Computed values

K3PaSn2Te6 (space group C2/m) / r²SCAN+rVV10 / cell volume per atom: 36.0 Å³/atom
orthorhombic AgF3 (space group Pnma) / r2SCAN meta-GGA / cell volume per atom: 15.5 Å³/atom
Fe2Pd5Pt5 (space group C2/m) / r2SCAN meta-GGA / cell volume per atom: 14.7 Å³/atom
AlVCl6 (space group C2/c) / r²SCAN+U+rVV10 / cell volume per atom: 22.6 Å³/atom
triclinic NaLi2SbCl8 (space group P-1) / r²SCAN+rVV10 / cell volume per atom: 24.9 Å³/atom
cubic ordered Na0.25Li0.75PaO3 (space group Im-3) / r2SCAN meta-GGA / cell volume per atom: 13.6 Å³/atom
monoclinic CoSn2Br6 (space group C2/c) / r²SCAN+U+rVV10 / cell volume per atom: 32.8 Å³/atom
hexagonal WSi2 (space group P6222) / r2SCAN meta-GGA / cell volume per atom: 13.3 Å³/atom [expt.: WSi2 (I4/mmm): volume 13.48 Å³/atom (diffraction)]
rhombohedral Al2O3 (space group R-3) / r2SCAN meta-GGA / cell volume per atom: 8.9 Å³/atom [expt.: Al2O3 (R-3c): volume 8.49 Å³/atom (diffraction)]
monoclinic Ca2AgZn2 (space group C2/c) / r2SCAN meta-GGA / cell volume per atom: 23.0 Å³/atom
rhombohedral CaB9N (space group R-3m) / r2SCAN meta-GGA / cell volume per atom: 8.2 Å³/atom
triclinic KCu2SnF8 (space group P-1) / r2SCAN meta-GGA / cell volume per atom: 14.9 Å³/atom
orthorhombic MgHfPt2 (space group Cmcm) / r2SCAN meta-GGA / cell volume per atom: 17.3 Å³/atom
tetragonal FeRuO4 (space group I41md) / r²SCAN+U / cell volume per atom: 10.5 Å³/atom
Sc3Zr3MnAs2 (space group P-62m) / r2SCAN meta-GGA / cell volume per atom: 20.4 Å³/atom
triclinic C6H10N6O4 (space group P-1) / r²SCAN+rVV10 / cell volume per atom: 8.5 Å³/atom [expt.: volume 9.12 Å³/atom (298 K, diffraction)]